Simulation summary

PET-MAD-S 1.6 (machine-learned potential) predicts that In2Ga3P4Sb (space group R3m, no. 160) (-1.5% uniaxial strain along [11-20]) has a volume of 23.9 A^3/atom.
DFT-r2SCAN gives ZrPd8 (space group I4/mmm, no. 139) a volume of 15.4 A^3/atom.
mBEEF predicts that MoAlO2 (space group R-3m, no. 166) (at 12 GPa) has a volume of 10.4 A^3/atom.
DFT-PBEsol gives Ni2Cu7Sn3 (space group P3m1, no. 156) (at 20 GPa) a volume of 12.1 A^3/atom.
DFT-r2SCAN predicts that K2PdS2 (space group Cmc21, no. 36) has a volume of 24.9 A^3/atom.
DFT-r2SCAN predicts that Pb2BeSSe2 (space group I4mm, no. 107) has a volume of 25.0 A^3/atom.
In the lab, Ti3Ir (Pm-3n) shows a volume of 15.64 Å³/atom (diffraction). HSEsol gives A15 Ti3Ir (space group Pm-3n) a volume of 15.1 A^3/atom.
As measured, unstrained Co2C (Pnnm) has a volume of 9.38 Å³/atom (diffraction). PET-OMAD-S (machine-learned potential) predicts that dicobalt carbide (space group Pnnm, no. 58) (-1.5% uniaxial strain along [100]) has a volume of 8.7 A^3/atom.
When HfB2 (P6/mmm) is measured, the volume is 9.90 Å³/atom (diffraction). DFT (LDA) gives AlB2-type hafnium diboride (space group P6/mmm, no. 191) a volume of 9.5 A^3/atom.
DFT-r2SCAN predicts that aluminium sulphide (space group I41md, no. 109) has a volume of 23.9 A^3/atom.
DFT-r2SCAN gives Mo6SnGe (space group P4/mmm) a volume of 15.9 A^3/atom.
revTPSS gives KAlSe2 (space group I4/mcm) (+2.4% biaxial strain in the (001) plane) a volume of 27.3 A^3/atom.
DFT-r2SCAN gives Ni3Pt2Ga (space group Cmmm, no. 65) a volume of 12.6 A^3/atom.
When C4H9Cl2F3O3PSSb (P21/c) is measured, the volume is 13.84 Å³/atom (193 K, diffraction). r2SCAN+D3(BJ) gives C4H9Cl2F3O3PSSb (space group P21/c, no. 14) a volume of 13.3 A^3/atom.
GFN1-xTB (tight binding) predicts that W2MoReSe8 (space group Imm2, no. 44) (+1% biaxial strain in the (010) plane) (remark: doubtful: it relaxed to a cell whose proportions differ from the given one's by over 8%) has a volume of 19.3 A^3/atom.
DFT-r2SCAN gives CrPt6Bi (space group P4/mmm, no. 123) a volume of 16.3 A^3/atom.
SevenNet-0 (machine-learned potential) predicts that Mg2Hg2S3Se (space group C2/m, no. 12) has a volume of 21.0 A^3/atom.
DFT-HSE06 gives Sn5SSe3Te (space group I4mm, no. 107) (+2% uniaxial strain along [001]) a volume of 28.5 A^3/atom.
DFT-HSE06 predicts that Ti3Pd2PtIn3 (space group P-62m, no. 189) has a volume of 17.5 A^3/atom.
DFT-PBEsol gives CoPtAl2 (space group P21, no. 4) (+1.5% uniaxial strain along [100]) a volume of 13.3 A^3/atom.
In the lab, unstrained C10H6Se2 (P-1) shows a volume of 12.25 Å³/atom (298 K, diffraction). rVV10 predicts that C10H6Se2 (space group P-1, no. 2) (+2% biaxial strain in the (001) plane) has a volume of 12.0 A^3/atom.
In experiments on unstrained Sc6WO12 (R-3), the volume is 11.64 Å³/atom (diffraction). DFT-HSE06 gives Sc6WO12 (space group R-3) (-2.4% biaxial strain in the (0001) plane) a volume of 11.0 A^3/atom.
DFT-PBEsol gives In3Al3As4P2 (space group Cm) (at 0.5 GPa) a volume of 24.3 A^3/atom.
DFT-PBEsol predicts that Ta2RhAuCo2Cd2 (space group P-4m2, no. 115) (+2% biaxial strain in the (110) plane) has a volume of 15.6 A^3/atom.
PET-MAD-S 1.6 (machine-learned potential) gives PdSnTeSe3 (space group P21, no. 4) a volume of 27.4 A^3/atom.
DFT-r2SCAN predicts that ordered Sn1.5Si1.5C (space group P3m1, no. 156) has a volume of 18.5 A^3/atom.
DFT-PBEsol gives BeZnSi2P4 (space group Aem2, no. 39) a volume of 17.6 A^3/atom.
r2SCAN+rVV10 predicts that LaYScAlO6 (space group R3) (-1% uniaxial strain along [11-20]) has a volume of 12.3 A^3/atom.
In the lab, unstrained K2TeBr6 (Fm-3m) shows a volume of 34.47 Å³/atom (diffraction). DFT-PBEsol predicts that cubic potassium hexabromotellurate (-3% uniaxial strain along [001]) has a volume of 33.1 A^3/atom.
DFT-r2SCAN predicts that Sc4Sb3Se (space group Cmmm, no. 65) has a volume of 24.3 A^3/atom.
BEEF-vdW gives Pb2OSe (space group P4/nmm, no. 129) a volume of 26.2 A^3/atom.
GFN1-xTB (tight binding) predicts that GaAl4BAs6 (space group P3m1, no. 156) has a volume of 20.6 A^3/atom.